crystal	space group	system	method	remark	result	measured
orthorhombic BaOSZn	Cmcm	O vacancy defect	the study of a defect (r2SCAN+rVV10, against HSE06's band edges)	-	ΔE_f of the defect at midgap under optimal growth conditions for its formation 1.42 eV	-
rhombohedral RbSbTe₂	R-3m	-	HSE06	-	computed E_g^dir 1.64 eV	-
cubic AgAsF₆	Fm-3m	-	HSE06	-	HSE06 bulk modulus 23.2 GPa; G_HSE06 5 GPa; Young's modulus calculated with HSE06 14 GPa	-
tetragonal BaMoO₄	-	-	derived from G0W0 from HSE06	-	G0W0 correction to the HSE06 band gap 1.37 eV	-
monoclinic Ag₂GaInSe₂Te₂	C2	-	r2SCAN+rVV10	-	average volume per atom 28.8 A^3/atom	-
orthorhombic B₄Ru	Pmmn	-	r2SCAN	-	computed band gap 0.00 eV	-
rhombohedral Fe₄Pt	R-3m	-	r2SCAN	-	maximum magnetic moment on an individual atom 3.05 μ_B; μ_0M_s 2.22 T; absolute DOS spin polarization at E_F 46 %; FM stabilisation energy against the most favourable competing order 135 meV per magnetic atom	-
AcGaO3	Pm-3m	-	r2SCAN	-	volumetric mass density 9.33 g/cm³; formation energy with respect to competing phases -43 meV/atom; cohesive energy 5.94 eV/atom	-
tetragonal Ge₄La₂Mn₃Zn	P-4m2	-	r2SCAN	-	modulus of rigidity 55 GPa; Young modulus 134 GPa	-
Ga4SnSb2Te	I-42m	-	HSE06	-	computed band gap 0.66 eV	-
orthorhombic Co₆Fe₅Mn	Immm	-	r2SCAN	-	maximum magnetic moment on an individual atom 3.39 μ_B; μ_0M_s 2.42 T; absolute DOS spin polarization at E_F 45 %; FM stabilisation energy against the most favourable competing order 127 meV per magnetic atom	-
monoclinic AsP₃Si₂Zn₂	C2	-	r2SCAN	-	average volume per atom 19.5 A^3/atom	-
triclinic Fe₅O₁₆P₄	P-1	-	r2SCAN+U	-	bulk elastic modulus 74 GPa	-
brucite-type FeH₂O₂	-	-	r2SCAN+U+rVV10	-	average volume per atom 8.2 A^3/atom	FeH2O2 (Cmcm): volume 7.45 Å³/atom (diffraction)
monoclinic CuSScSe	C2/m	-	r2SCAN	-	volumetric mass density 4.66 g/cm³; formation energy with respect to competing phases 1 meV/atom; cohesive energy 4.74 eV/atom	-
cubic CuNi₄Sc	F-43m	-	r2SCAN	the magnetic order is undecided	maximum magnetic moment on an individual atom 0.26 μ_B; μ_0M_s 0.14 T; absolute DOS spin polarization at E_F 36 %; FM stabilisation energy against the most favourable competing order 1 meV per magnetic atom	-
norbergite (F₂Mg₃O₄Si)	-	-	diffusion Monte Carlo on cohesion (with LDA's fixed nodes, against r2SCAN)	-	ΔE_coh (DMC − DFT) 0.00 eV/atom	-
orthorhombic Br₅CoRb₃	Pnma	-	r2SCAN+U+rVV10	-	enthalpy of formation -1.58 eV/atom	-
davidlloydite (Zn₃(AsO₄)₂·4H₂O)	-	(0 1 0) slab	r2SCAN+rVV10	-	surface energy per unit area 0.65 J/m²	-
FeCo6	C2/m	-	r2SCAN	-	maximum magnetic moment on an individual atom 2.96 μ_B; μ_0M_s 2.16 T; absolute DOS spin polarization at E_F 69 %; FM stabilisation energy against the most favourable competing order 174 meV per magnetic atom	-
wolframite-type MgWO4	P2/c	-	r2SCAN+rVV10	-	magnetic moment 0.00 μB per atom	-
monoclinic AlGa₃N₄	Pm	-	AFQMC on cohesion (against r2SCAN)	-	ΔE_coh (AFQMC − DFT) 0.10 eV/atom	-
MgTe	F-43m	(211) surface	r2SCAN	-	surface energy per unit area 0.54 J/m²	-
monoclinic Ca₂Ga₃Ni	Cm	-	r2SCAN	-	enthalpy of formation -0.51 eV/atom	-
(1 1 2) orthorhombic Au₂Rb₆Se surface	Immm	-	r2SCAN+rVV10	perhaps lowered by a distortion	surface energy per unit area 0.22 J/m²	-
tetragonal Ge₆Rh₄Y	I-42m	-	the RPA on formation and cohesion (on r2SCAN's orbitals)	-	cohesive energy in the random-phase approximation 5.12 eV/atom; compound formation energy from RPA total energies -0.566 eV/atom	-
tetragonal GeTi₂	I4/mcm	-	r2SCAN	-	enthalpy of formation -0.61 eV/atom	-
(1 1 1) tetragonal CrGeO₆Sb surface	P-42₁m	-	r2SCAN+U	may be polar	surface energy per unit area 1.23 J/m²	-
tetragonal Ba₃F₈Pb	I4/mmm	-	DD-r2SCANH with spin-orbit coupling	-	DD-r²SCANH direct–fundamental gap difference E_g,dir − E_g 0.14 eV	-
monoclinic FeO₆Si₂Zn	C2/c	-	r2SCAN+U	-	stabilisation energy of the lowest-energy order found (collinear or non-collinear) with respect to the candidate's own magnetic order 0.0 meV per magnetic atom; frozen-geometry noncollinear (NCL) energy gain 0.0 meV per magnetic atom; noncollinear stabilization energy relative to the most stable collinear configuration 0.0 meV per magnetic atom; energy gain of noncoplanar order over the lowest coplanar or collinear state 0.0 meV per magnetic atom; energy gain of the most stable spin configuration, collinear or otherwise, over ferromagnetic alignment 1 meV per magnetic atom; μ₀M (noncollinearity allowed) 0.00 T	-
V3Mo2B6	Cmmm	(010) surface	r2SCAN	-	surface energy per unit area 2.85 J/m²	-
okayamalite (B₂Ca₂O₇Si)	-	-	HSE06	-	computed band gap 7.72 eV	-